Calculated properties

Crystal & Space group & Case & Theory & Remark & Mean atomic volume [Å^3/atom] & measured \\
\hline
LaNi2Ge2 & I4/mmm & - & PET-OMat-S (machine-learned potential) & - & 18 & - \\
SnAl$_2$ & Immm, no. 71 & at 3 GPa & PET-OMAD-S (machine-learned potential) & - & 19 & - \\
CsRbMgSe$_2$ & P$\bar{4}$m2, no. 115 & - & DFT (PBEsol) & - & 35 & - \\
WAl$_4$ & I4/m, no. 87 & +1.2% biaxial strain in the (100) plane & DFT (PBE) & doubtful: the cells may differ in a second way, such as a distortion that only some of them made, so their differences needn't come from the stated change & 15 & - \\
TiSiO4 & P2 & -1.2% uniaxial strain along [010] & SevenNet-0 (machine-learned potential) & - & 17 & - \\
HfSi2N4 & I-42d & - & SevenNet-0 (machine-learned potential) & - & 11 & - \\
calcium telluride (CaTe) & F$\bar{4}$3m, no. 216 & - & DFT-LDA & - & 42 & CaTe (Fm-3m): volume 31.93 Å³/atom (diffraction) \\
Ni$_3$Pd & Fm$\bar{3}$m, no. 225 & at 7.5 GPa & SevenNet-0 (machine-learned potential) & - & 12 & - \\
TiCo & Pm$\bar{3}$m, no. 221 & -4.5% biaxial strain in the (001) plane & DFT (PBEsol) & doubtful & 12 & - \\
Sr$_3$Si$_2$As$_4$ & C2/c, no. 15 & - & SevenNet-l3i5 (machine-learned potential) & - & 28 & volume 26.78 Å³/atom (diffraction) \\
Ruddlesden-Popper Sr$_2$MnO$_4$ & - & - & PET-OMat-S (machine-learned potential) & not the ground state & 13 & volume 12.80 Å³/atom (diffraction) \\
BaFe2P2O8 & P-1 & +2.4% uniaxial strain along [010] & r2SCAN meta-GGA & - & 12 & - \\
SrSc$_2$B$_2$O$_7$ & R32, no. 155 & - & r2SCAN meta-GGA & - & 17 & - \\
SrFeO$_2$ & P4/mmm, no. 123 & - & PW91 & - & 14 & volume 13.84 Å³/atom (diffraction) \\
Na6ZnSn2 & C2/m & - & r2SCAN meta-GGA & - & 28 & volume 28.26 Å³/atom (293 K, diffraction) \\
Hf$_3$MoN$_4$ & Cmmm, no. 65 & - & DFT (PBEsol) & - & 11 & - \\
Au$_2$In$_3$Sn & R3m, no. 160 & - & PET-OMAD-S (machine-learned potential) & - & 24 & - \\
zinc metagermanate (ZnGeO$_3$) & Pnma, no. 62 & - & DFT (PBEsol) & - & 9 & - \\
strontium titanate (SrTiO$_3$) & P4mm, no. 99 & - & DFT (PBE) & - & 12 & SrTiO3 (Pm-3m): volume 11.85 Å³/atom (diffraction) \\
InN & F-43m & - & AM05 & - & 16 & InN (P63mc): volume 15.39 Å³/atom (diffraction) \\
Zr2W2C3 & R3m & +0.5% biaxial strain in the (0001) plane & DFT (PBEsol) & - & 13 & - \\
Cs6NiCdO2 & P-6m2 & -1.5% biaxial strain in the (10-10) plane & DFT (PBE) & - & 44 & - \\
Sr$_2$ZrNbO$_6$ & P4/mmm, no. 123 & - & DFT-LDA & - & 13 & - \\
beta-tridymite SiO2 & P63/mmc & -2% biaxial strain in the (11-20) plane & DFT (PBE) & - & 17 & unstrained SiO2 (P63/mmc): volume 15.23 Å³/atom (diffraction) \\
Si$_3$CGe$_2$ & Cm, no. 8 & - & r2SCAN meta-GGA & - & 17 & - \\
Ge2Al2Te5 & P-3m1 & +2.4% biaxial strain in the (0001) plane & rev-vdW-DF2 & - & 28 & - \\
Pb$_3$SnO$_4$ & Pm, no. 6 & - & DFT-LDA & - & 18 & - \\
KGaSiO4 & P63 & - & SevenNet-l3i5 (machine-learned potential) & - & 15 & - \\
CoMn & R$\bar{3}$m, no. 166 & - & PET-OMat-S (machine-learned potential) & - & 10 & - \\
Pd$_6$GeSi$_2$ & P$\bar{6}$2m, no. 189 & +1% uniaxial strain along [11-20] & r2SCAN meta-GGA & - & 15 & - \\
SeMoS6 & P4/mmm & at 4 GPa & vdW-DF-C09 & - & 26 & - \\
aluminum phosphide (AlP) & P$\bar{6}$m2, no. 187 & - & DFT (PBEsol) & - & 16 & - \\